Calculated properties

Q: What does GW (G0W0@HSE06) give for HfN8Si5 (space group I-4, no. 82) (+3% (001) biaxial strain, out-of-plane dimension fixed)?
A: The calculated smallest direct gap is 4.940 eV.

Task: estimate the HSE06@PBE result for NaLiB2C2 (space group P-6m2) (+3% uniaxial strain along [0001], other dimensions held).
Answer: calculated smallest direct gap 1.680 eV

Task: estimate the HSE06 result for Cu2MgSnS2Se2 (space group C2).
Answer: calculated smallest direct gap 1.239 eV

Q: What does GW (G0W0@PBEsol) give for C14H14Br2N2OZn (space group P-1)?
A: The calculated smallest direct gap is 3.848 eV.

Task: estimate the HSE06 result for ScSbGa2O6 (space group R3).
Answer: calculated smallest direct gap 4.013 eV

Task: estimate the LDA result for ordered InP0.5As0.5 (space group P3m1, no. 156) (remark: doubtful: the gap is so narrow that the bands may be crossed or inverted).
Answer: calculated smallest direct gap 0.111 eV

Task: estimate the r2SCAN50 result for stannite Cu2HgSiTe4 (uniaxial strain ∥ [100]: +2%).
Answer: calculated smallest direct gap 2.891 eV

Q: What does rSCAN give for CuGeLiMgSTe3 (space group P1, no. 1)?
A: The calculated smallest direct gap is 0.948 eV.

Task: estimate the PBE0 result for MgAl2SnO6 (space group P-3m1).
Answer: calculated smallest direct gap 2.464 eV

Task: estimate the HSE06 result for ordered SnPtS1.5Se2.5 (space group Pm, no. 6) (using the Ti2Pt2S3Se5 cell parameters).
Answer: calculated smallest direct gap 1.145 eV and median energy of the optical transitions 3.865 eV

Task: estimate the HSE06 result for Hf2Se8SiZr (space group P-42m, no. 111).
Answer: calculated smallest direct gap 0.999 eV and median energy of the optical transitions 4.412 eV

Task: estimate the r2SCANh result for Bi3GaS3Te3 (space group Pm, no. 6) (+2.4% isotropic strain within the (001) plane).
Answer: calculated smallest direct gap 1.226 eV and median energy of the optical transitions 3.528 eV

Q: What does LDA give for AgC2Li (space group P-6m2, no. 187) (-3% isotropic strain within the (0001) plane)?
A: The calculated smallest direct gap is 1.986 eV.

Task: estimate the PBE0 result for La3YLu2O9 (space group P3m1).
Answer: calculated smallest direct gap 6.295 eV

Q: What does HSE06 give for ordered InTe0.5Se0.5 (space group Fmmm, no. 69)?
A: The calculated smallest direct gap is 0.366 eV and the hole mass (harmonic mean over directions) is 0.315 m_e.

Q: What does B1WC give for ordered InP0.6As0.4 (space group C2, no. 5)?
A: The calculated smallest direct gap is 0.911 eV.
Experiment gives InP0.6As0.4 (alloy, F-43m) a band gap of 0.93 eV (film, 4 K, photoluminescence).